Computed values

We ran hybrid DFT (HSE06) on apatite-type Sr5CuV3O13 (space group #176) and found that its calculated smallest direct band-gap energy Eg,dir is 3.77 eV and its calculated SOC-corrected band gap is 3.70 eV.

We ran DFT (r2SCAN) on CsBaCa2SiAs (space group #129) and found that its calculated smallest direct band-gap energy Eg,dir is 0.46 eV.

We ran DFT (r2SCAN) on LiPtRhO4 (space group Imma) and found that its calculated smallest direct band-gap energy Eg,dir is 1.45 eV.

When Ba2Sc2O5 (space group #55) is calculated with hybrid DFT (HSE06), the calculated smallest direct band-gap energy Eg,dir is 4.32 eV and the calculated SOC-corrected band gap is 4.17 eV.

We ran hybrid DFT (HSE06) on ZrSn2O6 (space group Cmmm) and found that its calculated smallest direct band-gap energy Eg,dir is 3.40 eV, its calculated SOC-corrected band gap is 3.41 eV, its D_calc is 6.38 g/cm3 and its ΔE vs. competing phases is 23 meV atom⁻¹.

When YAlS3 (space group C2/c) is calculated with hybrid DFT (HSE06), the calculated smallest direct band-gap energy Eg,dir is 3.71 eV and the calculated SOC-corrected band gap is 3.35 eV.

When NbSbS4 (space group #35) is calculated with hybrid DFT (HSE06), the calculated smallest direct band-gap energy Eg,dir is 0.85 eV.

When ZnGeTeO6 (space group P312) is calculated with hybrid DFT (HSE06), the calculated smallest direct band-gap energy Eg,dir is 4.12 eV and the calculated SOC-corrected band gap is 3.97 eV.

We ran r2SCAN+U on MnTeO5 (space group P21/c) and found that its calculated smallest direct band-gap energy Eg,dir is 1.72 eV.

We ran DFT (r2SCAN) on HfTa2Fe2CuInSb2 (space group #44) and found that its calculated smallest direct band-gap energy Eg,dir is 1.12 eV.

When Na3Mg2NbO6 (space group #182) is calculated with DFT (r2SCAN), the calculated smallest direct band-gap energy Eg,dir is 4.25 eV.

We ran hybrid DFT (HSE06) on ordered Mg0.75Zn0.25Te (space group #31) and found that its calculated smallest direct band-gap energy Eg,dir is 3.04 eV and its calculated SOC-corrected band gap is 2.74 eV.

We ran hybrid DFT (HSE06) on Al5CO4N (space group #143) and found that its calculated smallest direct band-gap energy Eg,dir is 5.08 eV.

When VO (space group #225) is calculated with DFT (r2SCAN), the calculated smallest direct band-gap energy Eg,dir is 1.57 eV.

We ran hybrid DFT (HSE06) on Cd4OTe3 (space group #121) and found that its calculated smallest direct band-gap energy Eg,dir is 0.75 eV and its calculated SOC-corrected band gap is 0.60 eV.

When Sb2O3 (space group #63) is calculated with hybrid DFT (HSE06), the calculated smallest direct band-gap energy Eg,dir is 3.97 eV and the calculated SOC-corrected band gap is 3.76 eV. Experimentally, Sb2O3 (Pccn) has an optical gap of 3.32 eV (taking the transition as direct, at an unstated temperature, by diffuse reflectance, on a powder). Experimentally, Sb2O3 (senarmontite, Fd-3m) has a band gap of 4.2 eV.

When Sc6Sn7Cl32 (space group P-3) is calculated with hybrid DFT (HSE06), the calculated smallest direct band-gap energy Eg,dir is 3.45 eV and the calculated SOC-corrected band gap is 3.39 eV.

We ran hybrid DFT (HSE06) on LiCu3ZnSi2S7 (space group Cc) and found that its calculated smallest direct band-gap energy Eg,dir is 1.74 eV, its D_calc is 3.50 g/cm3 and its ΔE vs. competing phases is 23 meV atom⁻¹.

We ran hybrid DFT (HSE06) on W2SeS3 (space group R3m) and found that its calculated smallest direct band-gap energy Eg,dir is 2.15 eV and its calculated SOC-corrected band gap is 1.41 eV.

We ran DFT (r2SCAN) on MgAl2O4 spinel and found that its calculated smallest direct band-gap energy Eg,dir is 6.21 eV.

When zinc-blende ScP is calculated with DFT (r2SCAN), the calculated smallest direct band-gap energy Eg,dir is 1.93 eV. Measurements on ScP (Fm-3m) find a band gap of 1.1 eV (p to d gap).

We ran hybrid DFT (HSE06) on antiperovskite Mg3SbN and found that its calculated smallest direct band-gap energy Eg,dir is 1.56 eV and its calculated SOC-corrected band gap is 1.26 eV. When Mg3SbN (Pm-3m) is measured, the smallest direct gap is 1.3 eV (film, 295 K, optical absorption onset).

We ran hybrid DFT (HSE06) on NiPS3 (space group #12) and found that its calculated smallest direct band-gap energy Eg,dir is 3.01 eV. As measured, NiPS3 (C2/m) has an optical gap of 1.6 eV (monoclinic).

We ran hybrid DFT (HSE06) on Sr2(AsO4)Cl (space group #14) and found that its calculated smallest direct band-gap energy Eg,dir is 5.80 eV.

When Th2N2Te (space group P-3m1) is calculated with hybrid DFT (HSE06), the calculated smallest direct band-gap energy Eg,dir is 1.56 eV and the D_calc is 9.48 g/cm3. In experiments on Th2N2Te (U2N2Sb type, I4/mmm), the density is 9.44 g/cm³ (X-ray density, X-ray diffraction).

When LiGaS2 (space group #122) is calculated with hybrid DFT (HSE06), the calculated smallest direct band-gap energy Eg,dir is 4.27 eV and the calculated SOC-corrected band gap is 4.26 eV. In the lab, LiGaS2 (Pna21) shows a band gap of 4.15 eV. In the lab, LiGaS2 (orthorhombic Pna21) shows a band gap of 4.15 eV (single crystal, optical absorption).

We ran hybrid DFT (HSE06) on BeWO4N2 (space group #186) and found that its calculated smallest direct band-gap energy Eg,dir is 6.36 eV and its calculated SOC-corrected band gap is 6.30 eV.

We ran hybrid DFT (HSE06) on ZnBe3O4 (space group #121) and found that its calculated smallest direct band-gap energy Eg,dir is 6.37 eV.

We ran hybrid DFT (HSE06) on BaAlGeN3 (space group #4) and found that its calculated smallest direct band-gap energy Eg,dir is 4.17 eV, its calculated SOC-corrected band gap is 4.17 eV, its D_calc is 5.69 g/cm3 and its ΔE vs. competing phases is 20 meV atom⁻¹.

When V3O7 (space group #14) is calculated with r2SCAN+U, the calculated smallest direct band-gap energy Eg,dir is 0.64 eV.

When LiCuAlBS4 (space group #7) is calculated with hybrid DFT (HSE06), the calculated smallest direct band-gap energy Eg,dir is 3.76 eV.

When MnAlI3 (space group R-3) is calculated with r2SCAN+U+rVV10, the calculated smallest direct band-gap energy Eg,dir is 1.80 eV and the calculated SOC-corrected band gap is 1.70 eV.